BaSrMn2F12 [R-3m] by DFT-HSE06 → maximum spin magnetic moment on a single atom 2.670 μB
PuAl2 [Fd-3m] by DFT-PBEsol → maximum spin magnetic moment on a single atom 4.883 μB
H2MnP2O7 [C2/c] by TPSS → maximum spin magnetic moment on a single atom 4.582 μB
La2NiTiO6 [R-3], (11-20)-oriented surface, film 11.1 angstroms in thickness by r2SCAN+rVV10 (remark: not the ground state) → maximum spin magnetic moment on a single atom 1.659 μB
RhAgF6 [R-3], Au_Ag, 1 in every 4 substituted by DFT-r2SCAN → maximum spin magnetic moment on a single atom 0.870 μB
Ca2CuAgCoO2S2 [I-4m2] by DFT-HSE06 (remark: doubtful) → maximum spin magnetic moment on a single atom 2.650 μB
Na2AuCoO4 [Amm2] by HISS (remark: not the ground state) → maximum spin magnetic moment on a single atom 1.783 μB
Cr2GaN [R3m] by HSEsol (remark: doubtful: differences from other cells or methods may come from unequal k-meshes, smearings or other settings) → maximum spin magnetic moment on a single atom 2.285 μB; vs experimental value: Cr2GaN (P63/mmc): ordered moment = 1.56 μB (for Cr, 6 K, neutron powder diffraction)
SrV3O8 [C2/m], (110)-oriented surface, film 9.3 angstroms in thickness by DFT (LDA) → maximum spin magnetic moment on a single atom 0.908 μB
UO2Br, sheet by DFT-PBEsol → maximum spin magnetic moment on a single atom 0.841 μB
cobalt pyrophosphate [P2_1/c] by DFT-PBEsol (remark: not the ground state) → maximum spin magnetic moment on a single atom 2.538 μB
Rb2ReCl6 [Fm-3m] by r2SCAN+D3(BJ)-ATM (remark: not the ground state) → maximum spin magnetic moment on a single atom 2.065 μB
gamma-copper molybdate [P-1] by r2SCAN+rVV10 → maximum spin magnetic moment on a single atom 0.691 μB
ilmenite-type zinc metasilicate [R-3], Ga_Zn, 1 in every 8 substituted by DFT-r2SCAN (remark: doubtful) → maximum spin magnetic moment on a single atom 0.240 μB
Cd12Zn4S4AsSe11 [P3m1] by DFT-r2SCAN (remark: doubtful: the moment doesn't fit the electron count, so bands are partly filled on this k-mesh) → maximum spin magnetic moment on a single atom 0.264 μB
Nb2VS6 [P-31m] by DFT-PBEsol (remark: doubtful: the run may have ended in a false, metastable or unconverged electronic or spin state) → maximum spin magnetic moment on a single atom 0.000 μB
Gd3SbO7 [Cmcm] by DFT-PBEsol → maximum spin magnetic moment on a single atom 6.869 μB
ThCr2Si2-type RbCo2Se2, (101)-oriented surface, film 11.0 angstroms in thickness by DFT-HSE06 → maximum spin magnetic moment on a single atom 2.375 μB
ZnTiNb2O8 [P2], neutral Ti-on-Nb antisite (4-fold site), 24-atom cell by r2SCAN+D3(BJ)-ATM (remark: doubtful: the cell's symmetry or starting geometry may have kept it from a lower structure) → maximum spin magnetic moment on a single atom 0.228 μB
Ba2HoSbO6 [Fm-3m] by mTASK (remark: not the ground state) → maximum spin magnetic moment on a single atom 3.870 μB
Cu6MnO8 [I4/mmm], Li_Cu, 1 in every 12 substituted by DFT-PBEsol (remark: doubtful: the result may have an error that comes from the set-up or the analysis) → maximum spin magnetic moment on a single atom 3.077 μB
iron dititanate [P-1] by r2SCAN+rVV10 → maximum spin magnetic moment on a single atom 3.602 μB
FeIr3 [Pm-3m] by DFT-HSE06 (remark: doubtful) → maximum spin magnetic moment on a single atom 3.638 μB
CaNi4O8 [R-3m] by TASK → maximum spin magnetic moment on a single atom 1.741 μB
K3ReH6 [Fm-3m] by MS-PBEl → maximum spin magnetic moment on a single atom 1.815 μB
HfMnO4 [P2/c], (010)-oriented surface, film 15.4 angstroms in thickness by r2SCAN+rVV10 (remark: not the ground state) → maximum spin magnetic moment on a single atom 2.562 μB
NaNpCO5 [Pmn21], (100) surface, 4.9 Å film by DFT-HSE06 → maximum spin magnetic moment on a single atom 2.131 μB
IrCo2Ni2Al5 [P4mm], (110)-oriented surface, film 4.1 angstroms in thickness by optB86b-vdW+SOC → maximum spin magnetic moment on a single atom 0.742 μB, maximum absolute m_orb over all atomic sites 0.106 μB
K2MoCl4Br2 [C2/m] by HISS → maximum spin magnetic moment on a single atom 1.550 μB
RbMoCl6 [R-3m] by DFT-HSE06 → maximum spin magnetic moment on a single atom 0.871 μB
UFe4Al8 [C2/m], H_i⁰, supercell of 26 atoms by DFT-PBEsol (remark: doubtful: the result may have an error that comes from the set-up or the analysis) → maximum spin magnetic moment on a single atom 1.341 μB
nickel trifluoride [R-3] by DFT-HSE06 → maximum spin magnetic moment on a single atom 1.555 μB